1. rhombohedral Al2Cu4Pt in R3m, No. 160, substitutional cadmium impurity at the copper site (next to 3 Al, 6 Cu and 3 Pt), x_Cd = 25%: PBE near-Fermi-level density of states (DOS, window half-width ≈ 0.4 eV) 0.360 states/eV per atom
2. orthorhombic HfGe2 (hafnium digermanide) in Cmcm, No. 63, neutral germanium vacancy (8-fold site), 30-atom simulation cell: TPSS near-Fermi-level density of states (DOS, window half-width ≈ 0.4 eV) 0.273 states/eV per atom
3. rhombohedral SnMo6S8 in R-3, No. 148, neutral sulfur vacancy (3-fold site), 30-atom simulation cell: GFN1-xTB (tight binding) (remark: doubtful: the average over energy may be far from the value at the Fermi level itself, and can even change the other way) near-Fermi-level density of states (DOS, window half-width ≈ 0.4 eV) 0.628 states/eV per atom
4. tetragonal Cu2Mg in I4_1/amd, No. 141: PBEsol near-Fermi-level density of states (DOS, window half-width ≈ 0.4 eV) 0.390 states/eV per atom
5. Y2InCu in P4/mmm, neutral Cu-on-In antisite, 32-atom cell: PBEsol near-Fermi-level density of states (DOS, window half-width ≈ 0.4 eV) 0.872 states/eV per atom
6. CaCu5-type Cu5La, substitutional hafnium impurity at the lanthanum site, x_Hf = 25%: WC near-Fermi-level density of states (DOS, window half-width ≈ 0.4 eV) 0.602 states/eV per atom
7. RuNi6Al7 in P4/mmm, Fe substituting for Ni (site 1 of 3), 16.7% Fe: MS2 near-Fermi-level density of states (DOS, window half-width ≈ 0.4 eV) 0.432 states/eV per atom
8. hexagonal W2TaC3 in P-6m2, No. 187, neutral tungsten vacancy, 24-atom simulation cell: revTPSS near-Fermi-level density of states (DOS, window half-width ≈ 0.4 eV) 0.387 states/eV per atom
9. monoclinic VNbTiN3 in C2, No. 5: r2SCAN near-Fermi-level density of states (DOS, window half-width ≈ 0.4 eV) 0.535 states/eV per atom
10. cubic Si4GeC3 in P-43m, No. 215: PBE (remark: doubtful) near-Fermi-level density of states (DOS, window half-width ≈ 0.4 eV) 0.115 states/eV per atom
11. 3R-tantalum carbosulfide: LDA near-Fermi-level density of states (DOS, window half-width ≈ 0.4 eV) 0.257 states/eV per atom
12. monoclinic ordered Hf0.5Zr0.25Ti0.25Si in Pm, No. 6, substitutional yttrium impurity at the hafnium site (site 2 of 2), ε_biaxial = +4.5%, strain plane (001) in the ordered-cell basis, Y doping level 25%: WC near-Fermi-level density of states (DOS, window half-width ≈ 0.4 eV) 0.374 states/eV per atom
13. monoclinic WNbGeSi3 in Pm, No. 6, substitutional antimony impurity at the silicon site (next to 4 Ge, 3 Nb, 1 Si and 2 W), 1 of 12 replaced: PBE near-Fermi-level density of states (DOS, window half-width ≈ 0.4 eV) 0.267 states/eV per atom
14. rhombohedral Ga4Mn in R-3m, No. 166: PBEsol near-Fermi-level density of states (DOS, window half-width ≈ 0.4 eV) 0.369 states/eV per atom, maximum atom-resolved spin moment 1.039 μB; vs experiment: Ga4Mn (cubic PtHg4 type, Im-3m): ordered moment = 0.8 μB (for Mn, 1.5 K, neutron powder diffraction)
15. Ag4OF in P2/m: BLYP near-Fermi-level density of states (DOS, window half-width ≈ 0.4 eV) 0.270 states/eV per atom, mixing enthalpy with respect to P-3m1 Ag2F and P-3m1 Ag2O -14.62 meV per atom
16. GeIn2Te4 in R3m, Br substituting for Te (next to 3 Ge and 3 In), 6.25% Br: LDA (remark: doubtful: the average over energy may be far from the value at the Fermi level itself, and can even change the other way) near-Fermi-level density of states (DOS, window half-width ≈ 0.4 eV) 0.262 states/eV per atom